compound  space group  system  theory  result  observed
hexagonal Ga2TeSe  P-6m2, no. 187  -  PBE+D3(BJ)  lattice constant a 3.932 Å; lattice constant c 16.39 Å  -
cubic AuInGa  F-43m, no. 216  Zn_In, 1 in every 8 substituted  DFT-PBEsol  lattice constant a 6.301 Å; mean distance from the doped site to its 4 nearest neighbours 2.625 Å; change in volume per atom -1.644 %  -
trigonal NbSiC2  P3m1, no. 156  As_C (site 2 of 6), 1 in every 18 substituted  DFT-PBEsol  lattice constant a 3.204 Å; lattice constant c 16.83 Å; mean distance from the doped site to its 4 nearest neighbours 2.457 Å; change in volume per atom 2.659 %  -
zincblende ScN  F-43m, no. 216  Al_Sc, 1 in every 16 substituted  DFT (r2SCAN)  lattice constant a 4.841 Å; mean distance from the doped site to its 4 nearest neighbours 1.948 Å; change in volume per atom -1.909 %  -
rhombohedral Li4Rh2ZnPb  R3m, no. 160  -  DFT-PBEsol  lattice constant a 4.333 Å; lattice constant c 21.16 Å  -
TeSe  P4/mmm  -  DFT-PBEsol  lattice constant a 4.194 Å; lattice constant c 2.978 Å; density 6.548 g/cm³; mean distance to the nearest neighbour 2.966 Å; shortest distance between two atoms 2.966 Å  -
Ti3N2  R-3c  -  DFT (r2SCAN)  lattice constant a 5.180 Å; lattice constant c 14.44 Å; density 5.097 g/cm³; mean distance to the nearest neighbour 2.069 Å; shortest distance between two atoms 2.069 Å  -
orthorhombic Sc2GaN3  Immm, no. 71  Si_N (site 1 of 2), 6.67% Si-doped  DFT-PBE  lattice constant a 3.217 Å; lattice constant b 4.643 Å; lattice constant c 9.457 Å; mean distance from the doped site to its 6 nearest neighbours 2.561 Å; change in volume per atom 6.698 %  -
α-Si3N4  P31c  C substituting for N (site 4 of 4), 1 in 16  DFT-PBE  lattice constant a 7.847 Å; lattice constant c 5.665 Å; mean distance from the doped site to its 3 nearest neighbours 1.820 Å; change in volume per atom 1.054 %  -
WCrB8  C2/m  C substituting for B (site 2 of 4), 12.5% C  DFT-PBE  lattice constant a 7.435 Å; lattice constant b 2.910 Å; lattice constant c 7.396 Å; mean distance from the doped site to its 4 nearest neighbours 1.750 Å; change in volume per atom -1.613 %  -
monoclinic La3LuO6  Cm, no. 8  -  DFT (LDA)  lattice constant a 13.36 Å; lattice constant b 3.836 Å; lattice constant c 6.542 Å  -
TaGeSi  P3212  -  DFT-PBEsol  lattice constant a 4.853 Å; lattice constant c 6.644 Å; density 10.35 g/cm³; mean distance to the nearest neighbour 2.608 Å; shortest distance between two atoms 2.598 Å  -
Si3Ge5  P3m1  Sb substituting for Si (site 1 of 3), 1 in 12  DFT-PBE  lattice constant a 4.031 Å; lattice constant c 13.12 Å; mean distance from the doped site to its 4 nearest neighbours 2.655 Å; change in volume per atom 2.683 %  -
A15 Nb3Ga  -  Pb_Ga, 1 in every 8 substituted  DFT-PBEsol  lattice constant a 5.144 Å; mean distance from the doped site to its 12 nearest neighbours 2.960 Å; change in volume per atom 1.483 %  -
tetragonal SrHfO3  I4/mcm, no. 140  N_O (6-fold site), 1 in every 18 substituted  DFT-PBEsol  lattice constant a 5.704 Å; lattice constant c 8.311 Å; mean distance from the doped site to its 2 nearest neighbours 2.116 Å; change in volume per atom 0.624 %  -
Mg4CdO5  Immm  -  DFT-PBEsol  lattice constant a 3.040 Å; lattice constant b 4.359 Å; lattice constant c 15.39 Å; density 4.717 g/cm³; mean distance to the nearest neighbour 2.102 Å; mean distance from Mg to its 6 nearest neighbours 2.145 Å  -
monoclinic HfTaSe4  P2/m, no. 10  -  PBE+D3(BJ)  lattice constant a 6.086 Å; lattice constant b 3.560 Å; lattice constant c 6.192 Å; density 8.357 g/cm³; mean distance to the nearest neighbour 2.613 Å; β of the conventional cell 90.05 °  -
trigonal Ti2WMoS8  P3m1, no. 156  -  PBE+D3(BJ)  lattice constant a 3.217 Å; lattice constant c 23.80 Å  -
InAl2P2As  P3m1  Cd substituting for In, 25% Cd  DFT (r2SCAN)  lattice constant a 3.974 Å; lattice constant c 9.992 Å; mean distance from the doped site to its 4 nearest neighbours 2.567 Å; change in volume per atom -0.641 %  -
monoclinic Ga4AlP2As3  Cm, no. 8  Sb_As (site 2 of 3), 1 in every 9 substituted  DFT (LDA)  lattice constant a 6.816 Å; lattice constant b 3.937 Å; lattice constant c 16.20 Å; mean distance from the doped site to its 4 nearest neighbours 2.554 Å; change in volume per atom 1.667 %  -
tetragonal Hf2GeSiO8  I-4, no. 82  Bi_Hf (site 2 of 2), 1 in every 4 substituted  DFT-PBEsol  lattice constant a 4.820 Å; lattice constant c 10.62 Å; mean distance from the doped site to its 8 nearest neighbours 2.304 Å; change in volume per atom 3.886 %  -
AgAuPdSn  Pmn21  -  DFT-PBEsol  lattice constant a 4.671 Å; lattice constant b 5.028 Å; lattice constant c 5.875 Å; density 12.75 g/cm³; mean distance to the nearest neighbour 2.854 Å; shortest distance between two atoms 2.848 Å  -
CuAu-I AlInAs2  -  Si_As, 6.25% Si-doped  DFT-PBE  lattice constant a 4.195 Å; lattice constant c 5.969 Å; mean distance from the doped site to its 4 nearest neighbours 2.518 Å; change in volume per atom -0.062 %  -
orthorhombic ZrTi2TaSi8  Pmm2, no. 25  Sb_Si (site 4 of 8), 6.25% Sb-doped  DFT (r2SCAN)  lattice constant a 3.616 Å; lattice constant b 3.651 Å; lattice constant c 14.06 Å; mean distance from the doped site to its 8 nearest neighbours 2.675 Å; change in volume per atom 3.374 %  -
monoclinic NbOI2  C2, no. 5  -  PBE+D3(BJ)  lattice constant a 15.13 Å; lattice constant b 3.886 Å; lattice constant c 7.508 Å; density 5.662 g/cm³; mean distance to the nearest neighbour 2.345 Å; β of the conventional cell 105.5 °  a = 15.113, b = 3.939, c = 7.528 Å (single crystal, 296 K, single-crystal X-ray diffraction, on the paper's own axes)
trigonal TaMoS2Se2  P3m1, no. 156  As_S (next to 3 Mo), doped at 1 in 8, biaxially strained by -1.5% in the (0001) plane  PBE+D3(BJ)  lattice constant a 3.241 Å; lattice constant c 12.29 Å; mean distance from the doped site to its 3 nearest neighbours 2.542 Å; change in volume per atom -0.953 %  -
tetragonal SnSi7  P-4m2, no. 115  B_Si (site 2 of 4), 1 in every 28 substituted  DFT (r2SCAN)  lattice constant a 3.883 Å; lattice constant c 11.19 Å; mean distance from the doped site to its 4 nearest neighbours 2.096 Å; change in volume per atom -2.771 %  -
trigonal Na3LiS4  P3m1, no. 156  N_S (site 4 of 8), 12.5% N-doped  DFT-PBEsol  lattice constant a 4.285 Å; lattice constant c 19.60 Å; mean distance from the doped site to its nearest neighbour 1.673 Å; change in volume per atom -4.399 %  -
rhombohedral InPbTe2  R-3m, no. 166  Zn_In, 1 in every 7 substituted  DFT-PBE  lattice constant a 4.481 Å; lattice constant c 22.52 Å; mean distance from the doped site to its 6 nearest neighbours 2.975 Å; change in volume per atom -1.797 %  -
tetragonal LaAu2Si2  I4/mmm, no. 139  Ag_Au, 1 in every 10 substituted  DFT-PBE  lattice constant a 4.383 Å; lattice constant c 10.32 Å; mean distance from the doped site to its 4 nearest neighbours 2.631 Å; change in volume per atom 0.019 %  -
NbLi  Pm-3m  -  DFT-PBEsol  lattice constant a 3.092 Å; density 5.611 g/cm³; mean distance to the nearest neighbour 2.677 Å; mean distance from Nb to its 8 nearest neighbours 2.677 Å  -
rhombohedral GaAl3O6  R3, no. 146  Ge_Ga, 1 in every 4 substituted  DFT (LDA)  lattice constant a 4.806 Å; lattice constant c 13.02 Å; mean distance from the doped site to its 6 nearest neighbours 2.060 Å; change in volume per atom 1.153 %  -